[r²SCAN] Pb2GeSn (Pmm2), at 3 GPa: average DOS within approximately ±0.2 eV of the Fermi level = 0.192 states/eV per atom
[DFT-LDA] Heusler NbCo2Al (Fm-3m): average DOS within approximately ±0.2 eV of the Fermi level = 0.729 states/eV per atom, average band velocity magnitude at EF = 2.256 10⁵ m/s, degree of spin polarisation around EF = 2.96 %, maximum local spin moment = 0.851 μB; vs lab value: ordered moment = 0.67 μB (for Co)
[rev-vdW-DF2] AgCu2AsTe4 (I-42m): average DOS within approximately ±0.2 eV of the Fermi level = 0.431 states/eV per atom
[HSE06+D3(BJ)] MoTaSe4 (P-6m2): average DOS within approximately ±0.2 eV of the Fermi level = 0.349 states/eV per atom, shear modulus (VRH average) = 43.04 GPa, modulus of elasticity (Hill average) = 105.6 GPa, single-crystal elastic constant C11 = 195.8 GPa, single-crystal elastic constant C12 = 55.95 GPa, single-crystal elastic constant C13 = 12.69 GPa
[r²SCAN+SOC] Ba4Zn (I4/m): average DOS within approximately ±0.2 eV of the Fermi level = 1.142 states/eV per atom
[GGA-PBEsol] WHfVO6 (P312) (remark: not the ground state): average DOS within approximately ±0.2 eV of the Fermi level = 0.231 states/eV per atom, degree of spin polarisation around EF = 42.91 %, maximum local spin moment = 1.706 μB
[OFR2] YNb2B6 (P6/mmm): average DOS within approximately ±0.2 eV of the Fermi level = 0.237 states/eV per atom
[HSE] Sc4SbTe4 (C2/m), -1% uniaxial strain along [001]: average DOS within approximately ±0.2 eV of the Fermi level = 0.273 states/eV per atom, strain energy = 0.537 meV/atom, σ_uniaxial (tensile > 0) = -0.639 GPa
[MS0] Sc3NiZn2 (P4/mmm): average DOS within approximately ±0.2 eV of the Fermi level = 0.670 states/eV per atom
[r²SCAN] Ag3H2F (Immm), at 1.5 GPa: average DOS within approximately ±0.2 eV of the Fermi level = 0.070 states/eV per atom
[r²SCAN+SOC] NbAl3 (P4/mmm): average DOS within approximately ±0.2 eV of the Fermi level = 0.412 states/eV per atom, average band velocity magnitude at EF = 6.097 10⁵ m/s
[r²SCAN] CaYPtGa (Amm2): average DOS within approximately ±0.2 eV of the Fermi level = 0.684 states/eV per atom, average band velocity magnitude at EF = 3.525 10⁵ m/s, orientationally averaged unscreened plasma frequency = 3.329 eV, ρ0λ averaged over transport directions = 19.52 10⁻¹⁶ Ω m²